When Ba₃O₇Ti₂ in Fmm2 is calculated with B1WC, the theoretical direct band gap is 3.656 eV.
We ran PBEsol+DMFT on wolframite-type NiO₄W ((001)-plane biaxial strain: -2%) (remark: not the ground state) and found that its max. long-lived d moment (PM state) is 1.835 μB and its maximum equal-time d-shell moment is 1.885 μB.
We ran HSE06 on Zn2PtAg in Pmmm (remark: doubtful: it includes the strain energy of another functional's geometry) and found that its heat of formation is -0.38 eV per atom.
We ran HSE06+D3 on AsClSe in P3m1 and found that its theoretical direct band gap is 1.886 eV.
When SrBaSeTe in R3m is calculated with PBEsol, the elastic-constant Debye temperature TD is 210.6 K.
We ran MACE-MPA-0 (machine-learned potential) on Mn2AlSi2 in P-3m1 (remark: not the ground state) and found that its heat of formation is -0.27 eV per atom.
We ran PBEsol on Ag₄Al₃InSc₄ in Imm2 (remark: doubtful: it relaxed to a cell whose proportions differ from the given one's by over 8%) and found that its longitudinal sound velocity vl (polycrystalline) is 5.140 km/s, its isotropic aggregate VS is 2.897 km/s and its elastic-constant Debye temperature TD is 360.9 K.
When Te₄TiZr in C2/m (-1.2% uniaxial strain parallel to [100]) is calculated with mBEEF, the DOS within ~0.2 eV of EF is 0.325 states/eV per atom.
When Ag₃NbSe₂Te₂ in Cmm2 is calculated with GW (G0W0@r2SCAN), the theoretical direct band gap is 2.528 eV.
When HfO₃Pb in R-3 is calculated with mBEEF (remark: doubtful: it relaxed to a cell whose proportions differ from the given one's by over 8%), the cell volume per atom is 18.0 A^3/atom. Experiment gives HfO3Pb (Pbam) a volume of 13.97 Å³/atom (diffraction).
We ran GAM on Ca2SiTe4 in I-42m and found that its heat of formation is -0.62 eV per atom.
When C₃TiVW in P-6 is calculated with r2SCAN, the cell volume per atom is 10.2 A^3/atom.